Computed values

compound	space group	method	result	experiment
CaTiTeO6	Pna21, #33	r2SCAN meta-GGA	theoretical least direct gap 3.04 eV	-
Rb2PdGeO4	P-1, #2	HSE06 hybrid DFT	theoretical least direct gap 3.19 eV; theoretical band gap with spin-orbit coupling 3.18 eV	-
Zr4VMo12SbO48	P3, #143	HSE06 hybrid DFT	theoretical least direct gap 2.00 eV; theoretical band gap with spin-orbit coupling 1.98 eV	-
Y2Zn2S5	P-4m2, #115	HSE06 hybrid DFT	theoretical least direct gap 1.68 eV	-
Na3LiW2Mo4Se8	P-1, #2	HSE06 hybrid DFT	theoretical least direct gap 1.85 eV; theoretical band gap with spin-orbit coupling 1.77 eV	-
zinc-blende GaN	F-43m, #216	HSE06 hybrid DFT	theoretical least direct gap 3.00 eV; theoretical band gap with spin-orbit coupling 3.00 eV; density 6.11 g/cm³; energy above competing phases 10 meV/atom	band gap 3.28 eV, band gap 3.3 eV (zincblende, 0 K, direct), density 6.02 g/cm³ (zinc blende, 300 K, X-ray density)
CuV2O6	Cmmm, #65	HSE06 hybrid DFT	theoretical least direct gap 3.74 eV; density 3.17 g/cm³; energy above competing phases 22 meV/atom	-
Sb2SiO5	C2/c, #15	HSE06 hybrid DFT	theoretical least direct gap 4.61 eV	-